Simulation summary

| formula | space group | functional | remark | result | experiment |
|---|---|---|---|---|---|
| K3Cd2Bi3 | Cmcm | r²SCAN+rVV10 | - | magnetization M 0.00 μB/atom | - |
| gallium(II) oxide | P63/mmc, no. 194 | r²SCAN+rVV10 | - | cell volume per atom 13.2 Å³ per atom | - |
| KTaTe3 | P63/mmc | r²SCAN+rVV10 | - | cell volume per atom 33.2 Å³ per atom | KTaTe3 (P21/c): volume 33.06 Å³/atom (293 K, diffraction) |
| Hf1 O2 S2 Zr1 | R3m, no. 160 | HSE06 | - | theoretical Eg (direct) 2.58 eV | - |
| Ni2P2O7 | C2/m | r²SCAN+U | - | density ρ 4.18 g/cm3; E_hull (compound itself excluded from the hull) 10 meV per atom | density 4.1698 g/cm³ (β, single crystal, 853 K, X-ray density, high-temperature Weissenberg X-ray) |
| As3 Mg4 Tl1 | P4/mmm, no. 123 | HSE06 | - | theoretical Eg (direct) 1.17 eV | - |
| B6 Ni1 V1 Zr1 | Pmma, no. 51 | r2SCAN | - | density ρ 5.77 g/cm3; E_hull (compound itself excluded from the hull) 24 meV per atom; cohesive energy 6.44 eV per atom; density of states at the Fermi level 0.34 per eV per atom | - |
| potassium trifluorochromate(II) | C2/m, no. 12 | r2SCAN | - | density ρ 3.40 g/cm3; E_hull (compound itself excluded from the hull) 66 meV per atom; cohesive energy 4.27 eV per atom | - |
| Co4 Sc1 Sn1 Ti2 | I4/mmm, no. 139 | r2SCAN | the magnetic order is undecided | magnetization M 0.00 μB/atom | - |
| Ga2 Mn1 Ni2 Ti1 | P63/mmc, no. 194 | r2SCAN | - | density ρ 7.56 g/cm3; E_hull (compound itself excluded from the hull) 21 meV per atom; cohesive energy 4.27 eV per atom; density of states at the Fermi level 0.46 per eV per atom | - |
| Cs1 F4 I1 O2 | P-1, no. 2 | r²SCAN+rVV10 | - | formation energy -1.61 eV per atom | - |
| Be1 La1 Ni12 | Fm-3c, no. 226 | r²SCAN+rVV10 | - | theoretical band gap Eg 0.00 eV | - |
| Al1 Bi1 O3 | Cm, no. 8 | DD-r²SCANH with spin-orbit coupling | - | smallest vertical gap relative to the band gap Eg, both from DD-r2SCANH 0.48 eV | - |
| At1 Cs1 F1 | I4/mmm, no. 139 | r²SCAN+rVV10 | - | density ρ 5.79 g/cm3; E_hull (compound itself excluded from the hull) 10 meV per atom | - |
| Gd1 N1 O2 Th1 | P3m1, no. 156 | r²SCAN+rVV10 | - | cell volume per atom 15.0 Å³ per atom | - |
| beta-Ge3N4 | P63/m | DD-r²SCANH with spin-orbit coupling | - | theoretical band gap Eg 4.40 eV | - |
| Rb2CrP2 | C2/m | r²SCAN+rVV10 | - | formation energy -0.47 eV per atom | - |
| Cl1 S1 Ti1 | P1, no. 1 | r²SCAN+U+rVV10 | - | maximum atomic magnetic moment μ_max 0.80 Bohr magnetons; saturation magnetization 0.00 T; lowest energy among non-FM spin configurations, referenced to FM -0.7 meV per magnetic atom | - |
| double perovskite Cs2AgAsCl6 | Fm-3m | r2SCAN | - | magnetization M 0.00 μB/atom | - |
| Rb2NiF4 | I4/mmm | r²SCAN+rVV10 | - | cell volume per atom 16.0 Å³ per atom | - |
| magnesium chromite | Fd-3m, no. 227 | HSE06 | - | electronic band gap at the HSE06 level 4.74 eV | MgCr2O4 (Fd-3m): band gap 2.98 eV (nanostructure) |
| LaCe2I2Br5 | I4/mmm | r²SCAN+U | - | cell volume per atom 33.6 Å³ per atom | - |
| LiBr·H2O | P2, no. 3 | r²SCAN+D4 | - | formation energy -1.34 eV per atom | LiBr(H2O) (phase not stated): formation enthalpy -158.4 kcal/mol (single crystal) |
| Ba3 Cd1 Sn2 | P-3m1, no. 164 | r2SCAN | - | cell volume per atom 38.0 Å³ per atom | - |
| O4 Sb1 Ta1 | Cmcm, no. 63 | PBE | - | formation energy -2.16 eV per atom | - |
| nitrogen(IV) oxide | Cmc21, no. 36 | r²SCAN+D4 | - | formation energy -0.12 eV per atom | - |
| Mn ferrite | Ima2, no. 46 | r²SCAN+U | - | magnetization M 0.00 μB/atom | MnFe2O4 (spinel, Fd-3m): saturation moment per atom 0.714 μB (0 K) |
| MgSiO3 | I41/a | r2SCAN | - | formation energy -2.99 eV per atom | formation enthalpy -1513 kJ/mol (garnet, 298 K) |
| wurtsalt ZnZrN2 | - | HSE06 | - | theoretical Eg (direct) 3.96 eV; density ρ 6.26 g/cm3; E_hull (compound itself excluded from the hull) -38 meV per atom | - |
| PbTh2O5 | C2/m | HSE06 | - | theoretical band gap Eg 3.98 eV | - |
| wurtzite MnO | P63mc | r²SCANh | - | theoretical Eg (direct) 1.63 eV; density ρ 4.53 g/cm3 | MnO (Fm-3m): density 5.4 g/cm³ (given as specific gravity) |
| Mn1 O6 Tb1 W1 | P21, no. 4 | r²SCAN+U | - | cell volume per atom 12.3 Å³ per atom | - |